DFT results

At the r2SCAN level, cubic BaZrO3 (Pm-3m) (at 5 GPa) shows a lowest zone-center optical phonon frequency (negative if imaginary) of 116.8 1/cm. According to r2SCAN, RhIrAl2 (P4/mmm, No. 123) has a lowest zone-center optical phonon frequency (negative if imaginary) of 127.1 1/cm. At the PET-OMat-S (machine-learned potential) level, zinc blende CdSe (uniaxial strain ∥ [001]: -1.5%) shows a lowest zone-center optical phonon frequency (negative if imaginary) of 154.4 1/cm. At the PBE level, Ge3SiO8 (C2, No. 5) (biaxial ε∥ = -0.8%, (010) plane) shows a lowest zone-center optical phonon frequency (negative if imaginary) of 65.81 1/cm, a mean electronic dielectric constant ε∞ of 2.727 and a long-wavelength index of refraction (isotropic average) of 1.651. At the SevenNet-l3i5 (machine-learned potential) level, Fe5Ni3 (Cmmm) shows a lowest zone-center optical phonon frequency (negative if imaginary) of 77.86 1/cm. At the GFN1-xTB (tight binding) level, Ag2ClI (R-3m, No. 166) shows a lowest zone-center optical phonon frequency (negative if imaginary) of 60.81 1/cm. Experiment gives HfTiO4 (orthorhombic, Pbcn) a refractive index of 2.08 (film, at 550 nm, as deposited, XPS Hf:Ti 0.48:0.52). According to PBEsol, HfTiO4 (I-4m2, No. 119) (+3% strain along [001], no Poisson relaxation) has a lowest zone-center optical phonon frequency (negative if imaginary) of -123.4 1/cm, a mean electronic dielectric constant ε∞ of 5.415, a long-wavelength index of refraction (isotropic average) of 2.327 and a double refraction (ne − no) of -0.139. According to PBE, LiCuHBr (R3m) has a lowest zone-center optical phonon frequency (negative if imaginary) of 106.1 1/cm and a mean electronic dielectric constant ε∞ of 4.266. According to PBE+D3(BJ), Al2SeS (P-6m2, No. 187) (with the lattice vectors of Ga2SeS) has a lowest zone-center optical phonon frequency (negative if imaginary) of 29.34 1/cm. According to rVV10, WMoS2Te2 (P-6m2, No. 187) has a lowest zone-center optical phonon frequency (negative if imaginary) of 26.97 1/cm. At the PET-MAD-S 1.6 (machine-learned potential) level, InLiO (P4/mmm, No. 123) shows a lowest zone-center optical phonon frequency (negative if imaginary) of 144.8 1/cm. At the PBEsol level, MoSi2 (P6_222, No. 180) (with the lattice vectors of CrSi2) shows a lowest zone-center optical phonon frequency (negative if imaginary) of 203.6 1/cm. At the PET-OMat-S (machine-learned potential) level, Pt2CoRuSi4 (Pm) shows a lowest zone-center optical phonon frequency (negative if imaginary) of 84.25 1/cm. At the PBEsol level, Al2O3 (R3m, No. 160) (biaxial ε∥ = -3%, (0001) plane) shows a lowest zone-center optical phonon frequency (negative if imaginary) of 203.4 1/cm. According to MACE-MPA-0+D3(BJ) (machine-learned potential), ScGaO3 (Cm, No. 8) has a lowest zone-center optical phonon frequency (negative if imaginary) of 58.75 1/cm. According to PET-OMat-S (machine-learned potential), BiSb (R3m, No. 160) (biaxial ε∥ = +4.5%, (11-20) plane) has a lowest zone-center optical phonon frequency (negative if imaginary) of 99.37 1/cm. At the PBE level, SnGeO4 (Cmmm, No. 65) (biaxial ε∥ = +1.5%, (010) plane) shows a lowest zone-center optical phonon frequency (negative if imaginary) of 131.9 1/cm. According to WC, LiBr2F (P4/mmm) has a lowest zone-center optical phonon frequency (negative if imaginary) of -188.2 1/cm. According to PET-OMAD-S (machine-learned potential), a two-dimensional (2D) nanosheet of HgSiCSe has a lowest zone-center optical phonon frequency (negative if imaginary) of 67.88 1/cm. At the PET-OMat-S (machine-learned potential) level, WC-type NbN (P-6m2) shows a lowest zone-center optical phonon frequency (negative if imaginary) of 520.4 1/cm. At the rVV10 level, AlB2N2Sb (Cm) shows a lowest zone-center optical phonon frequency (negative if imaginary) of -95.52 1/cm. According to LDA, SbAsP2 (P1, No. 1) (strained +6.75% in shear between [010] and [100]) has a lowest zone-center optical phonon frequency (negative if imaginary) of 86.52 1/cm. According to optB88-vdW, TiMo (Cmmm, No. 65) (uniaxial strain ∥ [010]: -2.4%) has a lowest zone-center optical phonon frequency (negative if imaginary) of 169.4 1/cm. At the PET-OMat-S (machine-learned potential) level, PtNi6Al (P4/mmm, No. 123) shows a lowest zone-center optical phonon frequency (negative if imaginary) of 124.0 1/cm. At the PET-OMAD-S (machine-learned potential) level, Si-II (uniaxial strain ∥ [110]: +1.2%) shows a lowest zone-center optical phonon frequency (negative if imaginary) of 136.7 1/cm. In the lab, Ga2InN3 (alloy, P63mc) shows an electronic permittivity of 5.48 (film, NIR-UV spectroscopic ellipsometry). According to PBEsol, Ga2InN3 (P-3m1, No. 164) has a lowest zone-center optical phonon frequency (negative if imaginary) of 106.1 1/cm, a mean electronic dielectric constant ε∞ of 9.053 and a long-wavelength index of refraction (isotropic average) of 3.009. At the PET-MAD-S 1.6 (machine-learned potential) level, SiGe (R3m, No. 160) ((0001) biaxial strain, ε∥ = +1%, ε⊥ = 0) shows a lowest zone-center optical phonon frequency (negative if imaginary) of 100.8 1/cm. At the PET-OMat-S (machine-learned potential) level, Ti2Ni2GeSi3 (Pm, No. 6) shows a lowest zone-center optical phonon frequency (negative if imaginary) of -38.54 1/cm. At the GFN1-xTB (tight binding) level, Ti6CN5 (P2/m, No. 10) shows a lowest zone-center optical phonon frequency (negative if imaginary) of 125.5 1/cm. As measured, unstrained LaAlO3 (R-3c) has a refractive index of 2 (single crystal, at 611 nm). As measured, unstrained LaAlO3 (perovskite, R-3c) has an electronic permittivity of 4.51 (single crystal, FTIR reflectivity with factorized TO-LO fit). At the PBE level, LaAlO3 (I4/mcm, No. 140) (biaxial ε∥ = +1%, (001) plane) shows a lowest zone-center optical phonon frequency (negative if imaginary) of -72.99 1/cm, a mean electronic dielectric constant ε∞ of 4.715, a long-wavelength index of refraction (isotropic average) of 2.171 and a double refraction (ne − no) of 0.029. According to PBEsol, ZrN (P6_3/mmc, No. 194) (biaxial ε∥ = +0.8%, (0001) plane) has a lowest zone-center optical phonon frequency (negative if imaginary) of 175.4 1/cm. According to PET-OMAD-S (machine-learned potential), TaB2 (P6/mmm, No. 191) (with the lattice vectors of VB2) has a lowest zone-center optical phonon frequency (negative if imaginary) of 540.0 1/cm.